Computed values

When Sb2Te2O7 in C2/m is calculated with r2SCAN+rVV10 shifted to the HSE06 gap, the index of refraction at 589 nm for light polarized 16° from the c-axis is 2.15, the real part of the refractive index for E ∥ b at 589 nm is 2.21 and the refractive index at 589 nm for light polarized at 27° to a is 2.45. We ran r2SCAN on Na5Ca2Al(PO4)4 in Cc and found that its elastic constant C11 is 91.0 GPa, its elastic constant C12 is 30.9 GPa, its elastic constant C13 is 34.6 GPa, its elastic constant C22 is 116 GPa, its elastic constant C23 is 43.8 GPa and its elastic constant C33 is 107 GPa. When K3Sb(NO3)3F3 in Cmc21 is calculated with r2SCAN, the mean atomic volume is 15.0 Å³ per atom. Experimentally, it has a volume of 15.19 Å³/atom (diffraction). When VSbO2Br in P21/m is calculated with r2SCAN+U, the formation energy per atom is -1.50 eV per atom. When Mo2N3 in Cm is calculated with r2SCAN, the solar absorptance αs (opaque) is 56 %, the daylight transmittance of a 10 nm film is 26 %, the width of the hyperbolic frequency range is 0.00 eV and the mean imaginary part of the interband dielectric function from 800 to 2500 nm is 8.3. When PaC2 in I4/mmm is calculated with r2SCAN, the D(EF) is 0.79 per eV per atom. We ran r2SCAN+rVV10 shifted to the HSE06 gap on Rb2VSe2S in C2/m and found that its real part of the refractive index for E ∥ b at 589 nm is 2.06, its refractive index at 589 nm for light polarized at 8° to a is 2.40 and its index of refraction at 589 nm almost perpendicular to the ab-plane is 2.58. When KSc(SeO3)2 in P63mc is calculated with r2SCAN, the mean net atomic charge of K from Bader analysis is 0.89 e, the mean net atomic charge of Sc from Bader analysis is 2.17 e, the mean net atomic charge of Se from Bader analysis is 2.11 e and the mean net atomic charge of O from Bader analysis is -1.21 e.